Calculations on SrZrP2 (R3m) with r²SCAN yield an average imaginary part of the interband relative permittivity (800–2500 nm) of 13.

Calculations on CuAuIn2Se4 (I-42m) with r2SCAN+rVV10 yield an electronic DOS at the Fermi energy of 0.007 per eV per atom.

With r2SCAN+rVV10, we obtain for ReSe2Cl12 (Fdd2) a cell volume per atom of 25.3 A^3/atom. Experiment gives it a volume of 26.17 Å³/atom (diffraction).

With r²SCAN, we obtain for Zr3TaN4 (R-3m) a calculated band-gap energy of 0.00 eV.

With r²SCAN, we obtain for V2AsN (P63/mmc) (remark: With all its spins parallel, the crystal lies 43 meV per spin above this order in r2SCAN, which is far less than in the model. So its spins don't follow the model, and none of these values can be relied on) a paramagnetic Curie temperature θ_p of -290 K.

Calculations on TmHI2 (R3m) with r2SCAN+rVV10 shifted to the HSE06 gap yield a n_o(589 nm) of 2.45 and a refractive index along the c axis at 589 nm of 2.41.

With r²SCAN, we obtain for NiNb4S8 (P63/mmc) (remark: metallic, and in good metals electrons carry most of the heat) a B/G ratio of 1.37, a v_l of 5.65 km/s, a transverse elastic wave velocity v_t of 3.43 km/s, an average sound velocity of 3.80 km/s, a Debye temperature θ_D of 432 K and a minimum lattice contribution to the thermal conductivity of 1.0 W/m-K.

Calculations on Rb6AlP3 (P21/m) with r2SCAN + SOC yield a spin splitting of the valence band of 0.00 meV, a valence-band spin-splitting constant of 0.00 eV Å, a conduction band spin-splitting energy of 0.00 meV and a CB spin-splitting coefficient α of 0.00 eV Å.

With r2SCAN+rVV10, we obtain for C12H12Br4CuN2 (P-1) an E_VBM − E_VBM(opposite spin) of 0.64 eV and an energy separation between the spin-up and spin-down conduction band minima of 1.39 eV.

With r²SCAN, we obtain for K14Ba2O9 (P-3) an electron band mass of 0.47 m0.

Calculations on NbCrSi (P-62m) with r²SCAN (remark: metallic, and in good metals electrons carry most of the heat) yield a B/G ratio of 1.54, a v_l of 7.06 km/s, a transverse elastic wave velocity v_t of 4.16 km/s, an average sound velocity of 4.61 km/s, a Debye temperature θ_D of 561 K and a minimum lattice contribution to the thermal conductivity of 1.4 W/m-K.

With r²SCAN, we obtain for Ba3CdTe2O9 (P-3m1) a Cd-site V_zz of 0.56 ×10²¹ V/m², an EFG asymmetry (Cd) of 0.00, a Te-site V_zz of -10.9 ×10²¹ V/m² and an EFG asymmetry (Te) of 0.00.